At the PBEsol level, cubic perovskite lead metastannate in Pm3̄m shows a volume per atom of 14 Å^3/atom. Experiment gives PbSnO3 (Fd-3m) a volume of 15.39 Å³/atom (diffraction).
At the MACE-MPA-0 (machine-learned potential) level, L10 FePd in P4/mmm shows a volume per atom of 14 Å^3/atom.
According to non-SCC DFTB (tight binding), rocksalt carborundum (+1% biaxial strain parallel to (001)) has a volume per atom of 12 Å^3/atom. When unstrained SiC (R3m) is measured, the volume is 10.36 Å³/atom (diffraction).
At the PBE+D3(BJ) level, trigonal VPtS₂Se₂ in P3̄m1 shows a volume per atom of 19 Å^3/atom.
According to SevenNet-l3i5 (machine-learned potential), trigonal Ag₂Cu₇Sn₂In in P3m1 has a volume per atom of 16 Å^3/atom.
According to WC, Zr3N4 in Fd-3m has a volume per atom of 13 Å^3/atom. Experimentally, Zr3N4 (I-43d) has a volume of 10.94 Å³/atom (diffraction).
According to PBE, Co in Fm-3m has a volume per atom of 11 Å^3/atom. In the lab, Co (Fm-3m) shows a volume of 11.13 Å³/atom (291 K, diffraction).
According to r2SCAN+rVV10, sphalerite (zinc(II) sulfide) has a volume per atom of 19 Å^3/atom. Measurements on it find a volume of 19.84 Å³/atom (diffraction).
At the PBE+D3(BJ) level, monoclinic VSn₃S₈ in P2/m (uniaxially strained by -2.4% along [010]) shows a volume per atom of 21 Å^3/atom.
At the PBEsol level, rhombohedral InGaZnO₄ (indium gallium zinc oxide) in R3m (uniaxially strained by -4.5% along [0001]) shows a volume per atom of 12 Å^3/atom.
According to rev-vdW-DF2, 1T-chromium disulfide (remark: doubtful: the cells may be in different spin or electronic states, so their differences needn't come from the stated change) has a volume per atom of 17 Å^3/atom.
According to PBE, trigonal Pb₃S₂Se in P3̄m1 has a volume per atom of 28 Å^3/atom.
According to SCAN, vacancy-ordered double perovskite cesium hexachlorostannate(IV) (at 2 GPa) has a volume per atom of 28 Å^3/atom. Measurements on Cs2SnCl6 (Fm-3m) at ambient pressure find a volume of 30.77 Å³/atom (diffraction).
According to PBE+D3(BJ), MoSSe in Cm (at 1 GPa) has a volume per atom of 18 Å^3/atom.
According to SevenNet-0 (machine-learned potential), monoclinic ordered Zr₀.₅Hf₀.₅O₂ in P2₁ has a volume per atom of 12 Å^3/atom.
According to LDA, orthorhombic ZnSiO₃ (zinc metasilicate) in Ibam (initial symmetry C2/c) has a volume per atom of 14 Å^3/atom. Experimentally, ZnSiO3 (C2/c) has a volume of 11.05 Å³/atom (diffraction).
At the r2SCAN+D3(BJ) level, BaO in P4/nmm shows a volume per atom of 20 Å^3/atom.
According to PBE+U, monoclinic Tl₂V₃BiO₈ in C2/m has a volume per atom of 14 Å^3/atom.
At the PBEsol level, tetragonal Pb₂CeWS₆ in P4/mmm shows a volume per atom of 25 Å^3/atom.
According to Tersoff (force field), GeSi3 in Pmn21 (+3% biaxial strain in the (010) plane) has a volume per atom of 22 Å^3/atom.
At the PBE level, rhombohedral PbGeCSe in R3m (at 2 GPa) shows a volume per atom of 24 Å^3/atom.
At the PBE level, cubic Pt₃P₂Se₂ in I2₁3 (remark: doubtful) shows a volume per atom of 24 Å^3/atom.
At the rigid-ion Morse (force field) level, tetragonal ordered Zr₀.₂₅Ti₀.₇₅O₂ in P4̄m2 (-2.4% biaxial strain parallel to (110)) shows a volume per atom of 12 Å^3/atom.
At the CHGNet 0.3.0 (machine-learned potential) level, beta-trisilicon tetranitride shows a volume per atom of 11 Å^3/atom. Experimentally, it has a volume of 10.40 Å³/atom (295 K, diffraction).
At the PBEsol level, Mg2GeSiO6 in R3 (+1% biaxial strain in the (0001) plane) shows a volume per atom of 9 Å^3/atom.
According to PBE, CuAlCr4S8 in F-43m has a volume per atom of 18 Å^3/atom.
At the PBE level, orthorhombic InGaPAs in Pmm2 (-1% biaxial strain parallel to (100)) shows a volume per atom of 25 Å^3/atom.
According to PBE, hexagonal Pd₆MoSi₆ in P6/mmm has a volume per atom of 15 Å^3/atom.
According to LAK, trigonal In₂AlSb₃ in P3m1 (uniaxially strained by +2% along [112̄0]) has a volume per atom of 36 Å^3/atom.
At the r²SCAN level, tetragonal TiSnS₄ in I4̄ (uniaxially strained by -3% along [001]) shows a volume per atom of 27 Å^3/atom.
At the PBE level, HfTiO4 in P-4m2 shows a volume per atom of 11 Å^3/atom.
At the SevenNet-0+D3(BJ) (machine-learned potential) level, beta-bismuth fluoride shows a volume per atom of 13 Å^3/atom. In experiments on BiF3 (Fm-3m), the volume is 12.10 Å³/atom (295 K, diffraction).